Simulation summary

formula; symmetry; system; method; average volume per atom [Å³/atom]; measured
ZrWC2; P-6m2; -1.2% biaxial strain in the (0001) plane; GGA-PBEsol; 11; -
Ni4Ga2AlB2; P4/mmm; -; GGA-PBE; 11; -
NbMo3; Cmmm; -; GGA-PBEsol; 16; -
antifluorite sodium selenide; -; -; GGA-PBEsol; 26; volume 26.31 Å³/atom (diffraction)
cupric oxide; P42/mnm; -; PET-MAD-S 1.6 (machine-learned potential); 12; CuO (C2/c): volume 10.13 Å³/atom (diffraction)
SrSnO2; R3m; -; PET-MAD-S 1.6 (machine-learned potential); 19; -
AgNiPdSn; P3m1; -; PET-OMat-S (machine-learned potential); 17; -
SiHfCN; P4/mmm; -; GGA-PBE; 11; -